First-principles data

AgCdGaSe3 (space group Cm, #8) by r2SCAN => formation energy -0.6 eV/atom
Sc4ZrRh (space group P4/mmm, #123) by r²SCAN+SOC => formation energy -0.3 eV/atom
In2Bi2Te5 (space group P-3m1, #164) by r²SCAN+D3(BJ) => formation energy -0.3 eV/atom
silver indium ditelluride (space group R3m, #160) by PET-OMat-S (machine-learned potential) => formation energy -0.3 eV/atom; vs observed: AgInTe2 (I-42d): formation enthalpy = -115 kJ/mol (at 298 K, by electromotive force measurements)